Simulation summary

According to MACE-MPA-0 (machine-learned potential), SnPt₂Y₂ (Immm) has a volume of 22.3 Å^3/atom.

At the PBEsol+SOC level, GaAu₂Mn (Fm3̄m) ([110] axis strained uniaxially by +2.4%) shows a total magnetic moment per atom of 0.99 Bohr magnetons per atom.

According to HSE06+D3(BJ), InBiSb₂S₆ (Cm) (at 4 gigapascals) has a calculated energy gap of 1.08 eV.

At the r2SCAN level, AlCdAsTe (R3m) shows a volume of 28.2 Å^3/atom.

According to LDA, Mg2Cd2S3Te (R3m) has a calculated lowest direct band-gap energy E_dir of 0.318 eV.

According to PBEsol, CuAgZn (P3m1) (remark: without LO-TO splitting) has a top zone-centre optical mode of 214 1/cm.

At the PET-MAD-S 1.6 (machine-learned potential) level, ordered Si₁.₇₅Ge₁.₂₅P₄ (P1) shows a Hill-averaged shear modulus GH of 34.09 GPa, a VRH-averaged elastic modulus E of 85.88 GPa, a frequency of the highest optical mode at Γ in the computed cell of 517.6 1/cm, a Si₃P₄–Ge₃P₄ mixing energy (P31c endmembers as reference) of 0.883 meV atom⁻¹, a Poisson's ratio (Voigt–Reuss–Hill average) of 0.260 and an aggregate compressional wave velocity VP of 5.976 km s⁻¹.

According to r2SCAN, GaNb₅ (P2/m) ([100] axis strained uniaxially by +0.75%) has a calculated energy gap of 0.00 eV.

In the lab, ZnIn2S4 (R3m) shows a volume of 22.65 Å³/atom (diffraction). According to vdW-DF-cx, rhombohedral zinc indium sulfide has a volume of 22.8 Å^3/atom.

At the PBE0 level, ordered AlP₀.₅As₀.₅ (I4̄2d) shows a calculated lowest direct band-gap energy E_dir of 2.807 eV.

At the HSE06 level, BiAlBa₂O₆ (Fm3̄m) shows a calculated lowest direct band-gap energy E_dir of 1.456 eV.

According to MACE-MPA-0 (machine-learned potential), NaKRbP (F4̄3m) has a minimum optical phonon frequency ω_min at the Γ point (imaginary modes negative) of 86.69 1/cm.

According to r2SCAN, Nb7Au (P4/mmm) (at 4 GPa) has a volume of 17.5 Å^3/atom.

According to MACE-MPA-0 (machine-learned potential), Ru₂Ni₂LaBaGe₄ (C222) has a ΔHf of -0.52 eV per atom.

At the PBEsol level, RhCu₂Ir₂ (C2/m) (remark: doubtful: it relaxed to a cell whose proportions differ from the given one's by over 8%) shows a bulk modulus K of 268 GPa.

According to HISS, CdPdRhSc (F4̄3m) has a volume of 16.6 Å^3/atom.